| formula | space group | case | method | remark | result | lab value |
|---|---|---|---|---|---|---|
| Pt2Mo-type Ni2V | No. 71 | (110) surface plane, 6.1 Å thick layer | MEAM (force field) | - | E_surf 2.00 J m⁻² | - |
| Nb2Li16N8O | No. 148 | neutral fluorine interstitial defect, 27-site supercell | PBE | - | total spin magnetic moment of the cell 1 Bohr magnetons; highest spin magnetic moment among all atomic sites 0.104 Bohr magnetons | - |
| B1 lead sulphide | - | indium replacing lead, 6.25% In doping | PBE | doubtful | total spin magnetic moment of the cell 0.496 Bohr magnetons; highest spin magnetic moment among all atomic sites 0.127 Bohr magnetons | - |
| Ti4C3N | No. 221 | oxygen replacing nitrogen, substitution level 1/4 | LAK | - | average DOS within approximately ±0.4 eV of the Fermi level 0.234 states/eV per atom | - |
| ordered Al0.75In0.25P0.25As0.75 | No. 25 | - | LDA | doubtful: it includes the strain energy of another functional's geometry | formation energy referenced to the Pmm2 phases of In4PAs3 and Al4PAs3 6.440 meV atom⁻¹ | - |
| VTaO5 | No. 11 | (010) surface plane, 7.4 Å thick layer | HSE06 | - | electron affinity χ 4.59 eV | - |
| PbSb2O6-type strontium metaantimonate | - | neutral native antimony interstitial, 27-site supercell | HSE06 | - | theoretical largest spacing between adjacent energy levels near the Fermi level 2.143 eV; theoretical HOMO-LUMO gap 0.028 eV; total spin magnetic moment of the cell 0.986 Bohr magnetons; highest spin magnetic moment among all atomic sites 0.078 Bohr magnetons | undoped SrSb2O6 (P-31m): band gap = 5.0 eV (powder, optical) |
| MgCr2S4 | Fd-3m | - | LAK | - | highest spin magnetic moment among all atomic sites 3.056 Bohr magnetons | - |
| SnTiHf2S8 | No. 8 | nanosheet, N = 2 layers | vdW-DF-cx | doubtful | electron affinity χ 5.93 eV | - |
| Mg3SSe2 | No. 164 | (10-10) surface plane, 6.6 Å thick layer | HSE06@PBE | - | theoretical direct band gap 1.783 eV | - |
| SnCdF6 | No. 148 | antimony replacing tin, +3% (0001) epitaxial strain, dopant fraction 1/4 | PBE | - | unit-cell edge length a 5.812 Å; c-axis lattice parameter 14.61 Å; doped-site bond distance d_avg, averaged over the 6 nearest neighbours 2.044 Å; relative variation of the volume per atom 0.927 % | - |
| WNbS2Se2 | No. 6 | phosphorus replacing sulfur (site 1 of 4), 12.5% P doping | r²SCAN+D3(BJ) | - | unit-cell edge length a 5.762 Å; unit cell dimension b 3.322 Å; c-axis lattice parameter 12.53 Å; doped-site bond distance d_avg, averaged over the 3 nearest neighbours 2.427 Å; relative variation of the volume per atom -0.188 % | - |
| yttrium orthoniobate (YNbO4) | No. 13 | - | PBE | - | theoretical E_g 3.42 eV | YNbO4 (C2/c): band gap = 4.4 eV (transmittance) |
| rock-salt titanium mononitride | No. 225 | (001) surface plane, 10.6 Å thick layer | RPBE | - | average DOS within approximately ±0.2 eV of the Fermi level 0.433 states/eV per atom | - |
| VSSe | P63mc | sheet, 2 layers | PBE+D3(BJ) | - | magnetic moment per atom 0.30 μ_B/atom | - |
| ordered AlAs0.5Sb0.5 | No. 160 | (11-20) surface plane, 6.2 Å thick layer | LDA | - | electron affinity χ 5.21 eV | - |
| ordered In0.5GaAl0.5O3 | No. 146 | neutral oxygen vacancy (site 1 of 2), 40-atom simulation cell, with respect to the elemental phases | MACE-MPA-0 (machine-learned potential) | - | defect formation energy 4.66 eV | - |
| ZrV2O6H2 | P-3m1 | sheet, 1 layer | MACE-MPA-0+D3(BJ) (machine-learned potential) | - | cleavage energy 0.10 J m⁻² | - |
| ordered WS0.5Se1.5 | No. 156 | neutral selenium vacancy (site 2 of 3), 24-site supercell | PBE+D3(BJ) | - | mean outward displacement of first-shell atoms from the defect site -0.065 Å; greatest distance moved by any host atom 0.079 Å | - |
| ordered GeS0.5Se0.5 | No. 11 | nanosheet, N = 2 layers | LDA | - | electron affinity χ 3.89 eV | - |
| GST-124 (GeSb2Te4) | No. 160 | - | r²SCAN+rVV10 | - | unit-cell edge length a 4.247 Å; c-axis lattice parameter 42.02 Å; mass per unit volume 6.274 g/cm³; average nearest-neighbor distance ⟨d_NN⟩ 2.970 Å; avg. interlayer spacing 14.01 Å | GeSb2Te4 (stable, layered, R-3m): density = 6.467 g/cm³ (calculated from lattice parameters) |
| B2 MnV | - | (110) surface plane, 15.9 Å thick layer | PBEsol | doubtful: it includes the strain energy of another functional's geometry | E_surf 3.46 J m⁻² | - |
| NbTaVC3 | No. 156 | neutral native carbon interstitial, 24-site supercell | r2SCAN | - | greatest distance moved by any host atom 0.471 Å | - |
| ordered In0.75Ga0.25Se | No. 156 | neutral selenium vacancy (site 1 of 4), 32-atom simulation cell, with respect to the elemental phases | LDA | doubtful: it includes the strain energy of another functional's geometry | defect formation energy 2.36 eV | - |